r2SCAN+U gives orthorhombic Cr2Mo3O12 in Pbcn a bulk modulus K of 42 GPa. Experimentally, Cr2Mo3O12 (monoclinic P2_1/a (alpha), P21/c) has a bulk modulus of 28.7 GPa (high-pressure synchrotron powder XRD).

r²SCAN predicts that Fe5YB2 in Immm has a bulk modulus K of 169 GPa.

r²SCAN gives antifluorite dimagnesium stannide a bulk modulus K of 46 GPa. Experiment gives it a bulk modulus of 41.3 GPa (single crystal, from measured single-crystal elastic constants).

r2SCAN+rVV10 gives La4SiAsSe2 in P2/m a bulk modulus K of 69 GPa.

r²SCAN predicts that Sn2In3PtY3 in P-62m has a bulk modulus K of 72 GPa.

r²SCAN predicts that RuY3O6 in R-3 has a bulk modulus K of 172 GPa.

r2SCAN+rVV10 predicts that PdIrTe4 in P2/m has a bulk modulus K of 61 GPa.

r²SCAN gives Ba2MgAl in Cmcm a bulk modulus K of 22 GPa.

r²SCAN gives Zn7Pd in Fm-3m a bulk modulus K of 113 GPa.

r2SCAN+U predicts that BaCrSi4O10 in P4/ncc has a bulk modulus K of 91 GPa.

r²SCAN gives BiLa3O3 in C2/m a bulk modulus K of 83 GPa.

r2SCAN+rVV10 predicts that HfTe in P4/nmm has a bulk modulus K of 54 GPa.

r²SCAN predicts that cubic Y2O3 in Ia-3 has a bulk modulus K of 149 GPa. In experiments on it, the bulk modulus is 145 GPa.

r²SCAN predicts that Ga6MoTi in P4/mmm has a bulk modulus K of 132 GPa.

r²SCAN predicts that SnNiPt2 in P4/mmm has a bulk modulus K of 206 GPa.

r2SCAN+rVV10 gives BaAgAuSe2 in Cmme a bulk modulus K of 54 GPa.

r2SCAN+rVV10 predicts that BiAlTeCl4 in I-4 has a bulk modulus K of 17 GPa.

r²SCAN gives Mn5Mo5Si6 in Amm2 a bulk modulus K of 187 GPa.

r2SCAN+rVV10 gives Mg2Sr2Sb3 in C2/m a bulk modulus K of 40 GPa.

r²SCAN predicts that La2Rh4Ge3Sb in P-4m2 has a bulk modulus K of 136 GPa.

r²SCAN predicts that V8Mn in I4/mmm has a bulk modulus K of 142 GPa.

r²SCAN predicts that Rh5RuY6 in Cmmm has a bulk modulus K of 118 GPa.

r²SCAN predicts that Al2Zn2Ti3 in Cmmm has a bulk modulus K of 118 GPa.

r²SCAN gives Zr6GaC4 in Cmcm a bulk modulus K of 175 GPa.